According to r²SCANh, CdZnSiTe4 in I-4, no. 82 has a theoretical minimum direct band gap of 1.81 eV, a ρ_calc of 5.39 g/cm^3 and an E_hull (compound itself excluded from the hull) of 35 meV per atom. At the HSE06 level, Pt2HfO6 in P42/mnm, no. 136 shows a theoretical minimum direct band gap of 2.36 eV. According to HSE06, WSeS (tungsten sulfide selenide) in P-6m2, no. 187 has a theoretical minimum direct band gap of 1.20 eV. Experiment gives WSeS (alloy, P63/mmc) an optical gap of 1.77 eV (1 layer, micro-photoluminescence peak). At the HSE06 level, Ac2O3 (actinium sesquioxide) in P-3m1, no. 164 shows a theoretical minimum direct band gap of 5.21 eV and a theoretical SOC-corrected band gap of 4.80 eV. At the HSE06 level, Cd2SeS in R3m shows a theoretical minimum direct band gap of 1.62 eV. According to HSE06, CsK2P in P63mc, no. 186 has a theoretical minimum direct band gap of 0.95 eV. According to HSE06, AlSiCN in Pmn21, no. 31 has a theoretical minimum direct band gap of 4.79 eV. According to HSE06, HgGeS in P21/m, no. 11 has a theoretical minimum direct band gap of 1.57 eV. According to HSE06, SiO2 (silicon(IV) oxide) in P6/mcc, no. 192 has a theoretical minimum direct band gap of 7.31 eV. Experimentally, SiO2 (P42/mnm) has an optical gap of 8.75 eV (single crystal, 290 K, optical absorption threshold). According to HSE06, Mg3V2O8 (magnesium orthovanadate) in R-3m, no. 166 has a theoretical minimum direct band gap of 5.16 eV, a ρ_calc of 3.53 g/cm^3 and an E_hull (compound itself excluded from the hull) of 20 meV per atom. When Mg3V2O8 (Cmce) is measured, the optical gap is 3.85 eV (fundamental absorption boundary, optical absorption). When Mg3V2O8 (orthorhombic, Cmce) is measured, the density is 3.473 g/cm³ (calculated crystallographic density). According to HSE06, Be2Si9S20 in P-42m, no. 111 has a theoretical minimum direct band gap of 3.62 eV, a ρ_calc of 2.07 g/cm^3 and an E_hull (compound itself excluded from the hull) of 44 meV per atom. According to HSE06, KLi2Ba4Fe2H15 in P-3m1 has a theoretical minimum direct band gap of 3.28 eV.